Q: What does DFT-LDA give for InLiRb$_{2}$F$_{6}$ (Fm-3m, no. 225)?
A: The volume is 13.7 Å³/atom.

Q: What does PET-OMat-S (machine-learned potential) give for Zn$_{2}$Mg$_{2}$S$_{3}$Te (Amm2, no. 38)?
A: The volume is 24.0 Å³/atom.

Q: What does optB86b-vdW give for Al$_{3}$InN$_{2}$As$_{2}$ (P3m1, no. 156)?
A: The volume is 17.7 Å³/atom.

Q: What does GGA-PBEsol give for Co$_{2}$LuYC$_{2}$ (Fmmm, no. 69)?
A: The volume is 14.2 Å³/atom.

Q: What does r²SCAN give for ordered Cs$_{0.2}$Rb$_{0.8}$F (C2/m, no. 12)?
A: The volume is 23.3 Å³/atom.

Q: What does HSE give for Sc$_{2}$AsSe (C2/m, no. 12)?
A: The volume is 20.2 Å³/atom.

Task: estimate the r²SCAN result for Mo3WC4 (Cm).
Answer: volume 11.3 Å³/atom

Task: estimate the PET-OMat-S (machine-learned potential) result for B4As3P (P-43m).
Answer: volume 13.4 Å³/atom

In the lab, CoAsS (Pca21) shows a volume of 14.51 Å³/atom (diffraction).
Q: What does CHGNet 0.3.0 (machine-learned potential) give for CoAsS (Pmn2$_{1}$, no. 31)?
A: The volume is 14.8 Å³/atom.

Task: estimate the r2SCAN+D3(BJ) result for Al$_{2}$Ga$_{3}$P$_{2}$Sb$_{3}$ (R3m, no. 160).
Answer: volume 24.9 Å³/atom

When unstrained ZrS (P4/nmm) is measured, the volume is 19.88 Å³/atom (diffraction).
Task: estimate the GGA-PBEsol result for ZrS (P4/nmm, no. 129) (biaxial ε$_{∥}$ = +0.8%, (110) plane).
Answer: volume 17.5 Å³/atom

Q: What does TM give for SnB$_{2}$TiS$_{6}$ (R-3, no. 148)?
A: The volume is 19.7 Å³/atom.